Computed values

Crystal, Symmetry, Case, measured, Functional, Remark, Result
Au5In2Sn2, P-3m1, -, -, GGA-PBEsol, -, lattice constant a 4.304 Å; density 12.54 g/cm³; mean distance to the nearest neighbour 2.807 Å; shortest distance from Au to its first shell of neighbours 2.749 Å; longest distance from Au to its first shell of neighbours 2.865 Å
GeInTe₂, "P4/mmm, no. 123", -, -, PET-MAD-S 1.6 (machine-learned potential), -, energy relative to the R-3m order 3.411 meV/atom
titanium manganese cadmium carbide Ti₂MnCdC, "I4/mmm, no. 139", on the lattice of Sc2MnCdC, -, r²SCAN, -, net magnetic moment 0.24 μB/atom
cesium uranium iodide Cs₂UI₆, "P3̄m1, no. 164", -, -, M06-SX, -, largest spin moment on one atom 2.112 μB
Br₃Cd₃Sb, "Pm3̄m, no. 221", -, -, WC, -, volume 27.4 Å³/atom
AlIn₂Se₂Te, "Cm, no. 8", -3% biaxial strain in the (001) plane, -, r2SCAN+D3(BJ), -, volume 28.8 Å³/atom
CN₆O, "Pnma, no. 62", +2.25% biaxial strain in the (001) plane, "CN6O (Pnma): a = 5.431, b = 5.797, c = 13.8 Å (150 K, diffraction, on the paper's own axes)", r2SCAN+D3(BJ), "doubtful: the pseudopotential, basis or grid may have caused an error", lattice constant a 5.492 Å; lattice constant b 5.631 Å; lattice constant c 13.69 Å; density 1.758 g/cm³
Co-Ir compound Co₅Ir, "P4/mmm, no. 123", -1% biaxial strain in the (001) plane, -, GGA-PBEsol, -, "density of states within about 0.2 eV of the Fermi level 1.284 states/eV per atom; spin polarisation near the Fermi level -41.92 %; largest spin moment on one atom 1.655 μB; energy relative to the unstrained cell 2.347 meV/atom; mean in-plane stress, positive in tension -3.359 GPa"
sodium yttrium oxide NaYO₂, "P6₃/mmc, no. 194", at 10 GPa, -, r2SCANh, -, calculated smallest direct gap 5.934 eV
Nb2MoO8, Cmm2, +2% biaxial strain in the (001) plane, -, HSE, -, calculated band gap 2.49 eV
magnesium cadmium telluride Mg₂Cd₅Te₇, "R3m, no. 160", +2.25% biaxial strain in the (0001) plane, -, HSE12s, -, calculated smallest direct gap 1.702 eV
Lu-Fe compound Lu₂Fe₁₇, "R3̄m, no. 166", -, -, MACE-MPA-0 (machine-learned potential), -, volume 13.4 Å³/atom
Bi₂SbTe₃, "P3̄m1, no. 164", -3% uniaxial strain along [0001], -, rev-vdW-DF2, -, "energy relative to the unstrained cell 3.377 meV/atom; uniaxial stress, positive in tension -0.966 GPa"
BiFO, "R3̄m, no. 166", -, BiFO (P4/nmm): volume 14.57 Å³/atom (diffraction), SevenNet-0 (machine-learned potential), -, volume 15.8 Å³/atom
indium copper titanium chloride InCuTiCl₆, "P312, no. 149", -0.75% biaxial strain in the (0001) plane, -, GGA-PBEsol, -, calculated band gap 0.19 eV
lithium indium gallium sulfide Li₂InGaS₄, "I4̄2m, no. 121", -, -, PBE0, -, calculated band gap 3.85 eV